Simulation summary

PBEsol gives Cs₃KAu₂Bi₂ (No. 6) a maximum zone-centre vibrational frequency of the computational cell of 150.5 cm^-1 and a ΔE_mix vs. Cmcm Cs₂AuBi and Cmcm K₂AuBi of 5.930 meV per atom.
r2SCAN gives BeZn4S3Se2 (R3m) a volume per atom of 19.8 Å³ per atom.
PBEsol+DMFT gives BaSr2NiO4 (C2/c) (at 7.5 GPa) a largest long-lived d-shell local moment in the paramagnetic state of 1.861 μB and a maximum short-time (τ = 0) d-shell moment of 1.909 μB.
LAK gives Pb5SSeTe3 (R3m) (remark: doubtful: it includes the strain energy of another functional's geometry) an enthalpy of formation of -0.44 eV atom⁻¹.
HSE06 gives Tl₃VO₄ (thallium(I) orthovanadate) (No. 44) (uniaxially strained by +0.75% along [100]) a computed direct band gap of 3.590 eV.
LAK gives MgTe (Fm-3m) a volume per atom of 27.1 Å³ per atom. When MgTe (P63mc) is measured, the volume is 32.42 Å³/atom (diffraction).
PBEsol predicts that hexagonal diamond Si (P63/mmc) (+1.5% biaxial strain in the (0001) plane, other dimensions held) has an E(ε) − E(0) of 6.394 meV per atom and an avg. in-plane stress (+ = tension) of 3.373 GPa.
r2SCAN predicts that NiGe (nickel germanide) (No. 221) has a DOS within ~0.4 eV of E_F of 0.463 states/eV per atom and a maximum zone-centre vibrational frequency of the computational cell of 202.9 cm^-1.